DFT results

| crystal | symmetry | case | functional | remark | magnetic moment per atom [Bohr magnetons per atom] | measured |
|---|---|---|---|---|---|---|
| Sn$_2$CoPd$_5$ | Pmm2 | at 2.5 GPa | DFT (LDA) | - | 0.19 | - |
| La2LuCr3O9 | P63cm | - | DFT-r2SCAN | - | 0.00 | - |
| MnBr2 | C2/m | +1.6% biaxial strain in the (001) plane, other dimensions held | LDA+U | - | 0.00 | - |
| Rb3CrGe2O7 | P63/mmc | - | DFT-r2SCAN | - | 0.23 | - |
| AgCo$_4$Rh | P$\bar{6}$ | +4.5% biaxial strain in the (10-10) plane | revPBE | - | 1.36 | - |
| Mn2IrPd | P4/mmm | - | DFT-PBE | - | 0.00 | - |
| Mn$_2$Li$_6$GeF$_{18}$ | P321 | - | DFT-r2SCAN | - | 0.22 | - |
| NiPtCoFe | Pmmm | +4.5% shear strain between [010] and [100] | WC | - | 1.38 | unstrained Fe0.25Co0.25Ni0.25Pt0.25 (alloy, Fm-3m): saturation moment per atom 1.456 μB (50 K, isothermal magnetization curve) |
| KLaMnO4 | P4/nmm | - | DFT-r2SCAN | - | 0.43 | - |
| orthorhombic Cu2SeSO8 | Amm2 | - | DFT-PBEsol | - | 0.17 | - |
| LaSbRu2O6 | R32 | - | DFT-PBE | - | 0.20 | - |
| C14 Mn$_2$Zr | P6$_3$/mmc | - | DFT-r2SCAN | - | 0.69 | - |
| NbTiO$_4$ | P$\bar{4}$m2 | at 6 GPa | DFT-PBE | - | 0.15 | - |
| Cr$_3$VNaO$_8$ | Cm | - | PBE+U | - | 0.61 | - |
| nickel(II) sulfide (NiS) | Fm$\bar{3}$m | +4.5% uniaxial strain along [111], other dimensions held | DFT-PBE | - | 0.00 | - |
| CoRb$_2$F$_5$ | C2/m | - | PBE+U | - | 0.00 | - |
| Fe$_3$Y$_2$Gd$_2$C$_6$ | R$\bar{3}$m | - | PBE+U | - | 0.62 | - |
| pyrophanite (MnTiO3) | R-3 | +2% uniaxial strain along [0001] | SCAN | - | 0.00 | - |
| Fe2Sb | P4/nmm | - | DFT-PBEsol | - | 1.48 | - |
| Ni$_2$LiF$_6$ | P4$_2$nm | - | DFT-r2SCAN | - | 0.56 | - |
| VCsBr$_3$ | P6$_3$/mmc | - | DFT (LDA) | not the ground state | 0.45 | - |
| Co$_2$Mn$_2$N | Cmmm | - | DFT-PBEsol | - | 1.32 | - |
| VMn$_2$Rb$_3$O$_8$ | P$\bar{3}$m1 | - | PBE+U | - | 0.43 | - |
| VMn$_3$Li$_2$O$_8$ | R$\bar{3}$m | - | DFT-r2SCAN | - | 0.82 | - |